First-principles data

[TASK] gadolinium orthoaluminate perovskite, Cd_Al, x_Cd = 25%: calculated widest band gap in the vicinity of the Fermi level = 5.294 eV, calculated electronic gap between occupied and empty levels = 0.000 eV [measured: undoped GdAlO3 (Pnma): optical gap = 7.08 eV (host exciton energy)]
[HISS] In3GaSe4 (R3m): calculated widest band gap in the vicinity of the Fermi level = 1.004 eV, calculated electronic gap between occupied and empty levels = 1.004 eV
[PBEsol] rh-diindium trioxide, Au_In, x_Au = 6.25% (remark: doubtful): calculated widest band gap in the vicinity of the Fermi level = 1.004 eV [measured: undoped In2O3 (corundum type, R-3c): band gap = 3.0 eV (approximate)]
[r2SCAN] ordered HfS1.6Se0.4, neutral V_Hf (next to 4 S and 2 Se) in a sheet, supercell of 30 atoms (remark: doubtful: the moment doesn't fit the electron count, so bands are partly filled on this k-mesh): calculated widest band gap in the vicinity of the Fermi level = 1.104 eV, calculated electronic gap between occupied and empty levels = 0.000 eV
[HSE06] triclinic Ag2ZnSnS3Te (P1), I_Te, 1-in-5 replacement: calculated widest band gap in the vicinity of the Fermi level = 0.405 eV, calculated electronic gap between occupied and empty levels = 0.405 eV, maximum site-projected spin moment = 0.185 μ_B
[HSE06] rhombohedral Sc2VAlO6 (R3), Ge_Al, 1-in-4 replacement (remark: doubtful): calculated widest band gap in the vicinity of the Fermi level = 1.706 eV
[DD-r2SCANH] KNa2PO3S (Cm), Sb substituting for S, 1 in 4 (remark: doubtful): calculated widest band gap in the vicinity of the Fermi level = 2.997 eV
[SOGGA] Th3N4 (R-3m), neutral N interstitial, 28-atom cell (remark: doubtful: the moment doesn't fit the electron count, so bands are partly filled on this k-mesh): calculated widest band gap in the vicinity of the Fermi level = 1.242 eV, calculated electronic gap between occupied and empty levels = 0.000 eV [measured: undoped Th3N4 (R-3m): band gap = 1.7 eV]
[r2SCAN] tetragonal Ba2ScTaO6 (P4/mmm), neutral V_O (next to 2 Ta), supercell of 40 atoms: calculated widest band gap in the vicinity of the Fermi level = 2.281 eV, calculated electronic gap between occupied and empty levels = 1.068 eV [measured: undoped Ba2ScTaO6 (Fm-3m): band gap = 4.66 eV (powder, diffuse reflectance)]
[revPBE0] orthorhombic MgCd3Hg4Te8 (Pmm2), neutral Hg_Cd (site 1 of 3), supercell of 32 atoms: calculated widest band gap in the vicinity of the Fermi level = 1.207 eV, calculated electronic gap between occupied and empty levels = 1.207 eV
[HSE06] orthorhombic CsPS3 (Immm), Sb_S (5-fold site), 1-in-18 replacement: calculated widest band gap in the vicinity of the Fermi level = 1.072 eV, calculated electronic gap between occupied and empty levels = 1.072 eV, net spin magnetic moment per cell = 1 μ_B, maximum site-projected spin moment = 0.296 μ_B
[DD-PBE0] 1T-SnSe2 (P-3m1): calculated widest band gap in the vicinity of the Fermi level = 1.277 eV, calculated electronic gap between occupied and empty levels = 1.277 eV [measured: band gap = 1.0 eV]
[HSE06] monoclinic ordered GaP0.875As0.125 (Cm), neutral V_P (site 7 of 7), supercell of 32 atoms: calculated widest band gap in the vicinity of the Fermi level = 0.287 eV, calculated electronic gap between occupied and empty levels = 0.000 eV
[GW (G₀W₀@HSE06)] monoclinic CsLiMgS2 (C2/m), P_S (5-fold site), 1-in-12 replacement (remark: doubtful): calculated widest band gap in the vicinity of the Fermi level = 2.520 eV
[r2SCAN] tetragonal Ag3Hg2In3Te8 (P-4), Al_Hg (site 1 of 2), 1-in-4 replacement: calculated widest band gap in the vicinity of the Fermi level = 0.355 eV, calculated electronic gap between occupied and empty levels = 0.000 eV
[HSE06] cubic Cs2KRhF6 (Fm-3m), Na_K, 1-in-4 replacement: calculated widest band gap in the vicinity of the Fermi level = 4.220 eV, calculated electronic gap between occupied and empty levels = 4.220 eV
[r2SCAN] In3Ga2Al3P8 (Pm), Tl substituting for In (site 2 of 3), 8.33% Tl: calculated widest band gap in the vicinity of the Fermi level = 1.556 eV, calculated electronic gap between occupied and empty levels = 1.556 eV
[HSE06] Sb2STe2, 2D form: calculated widest band gap in the vicinity of the Fermi level = 1.378 eV, calculated electronic gap between occupied and empty levels = 1.378 eV
[GW (G₀W₀@r2SCAN)] chalcopyrite CuAlSe2 (I-42d), Ni substituting for Cu, 25% Ni: calculated widest band gap in the vicinity of the Fermi level = 0.894 eV, calculated electronic gap between occupied and empty levels = 0.894 eV [measured: undoped CuAlSe2 (I-42d): band gap = 2.67 eV (direct)]
[mBEEF] AgZnInSe3 (Cm), Hg substituting for In, 1 in 6: calculated widest band gap in the vicinity of the Fermi level = 0.522 eV, calculated electronic gap between occupied and empty levels = 0.000 eV
[HSE06] monoclinic Ba2GeAs2 (P2_1/c): calculated widest band gap in the vicinity of the Fermi level = 0.912 eV, calculated electronic gap between occupied and empty levels = 0.912 eV
[GW (G₀W₀@r2SCAN)] monoclinic PbTi3O7 (P2_1/m), Ge_Pb, 1-in-4 replacement: calculated widest band gap in the vicinity of the Fermi level = 3.284 eV, calculated electronic gap between occupied and empty levels = 3.284 eV
[HSE06] In7GaP6Sb2 (Cm): calculated widest band gap in the vicinity of the Fermi level = 0.960 eV, calculated electronic gap between occupied and empty levels = 0.960 eV
[DD-PBE0] RbTe (Pbam), neutral Te vacancy, 32-atom cell: calculated widest band gap in the vicinity of the Fermi level = 1.985 eV, calculated electronic gap between occupied and empty levels = 1.985 eV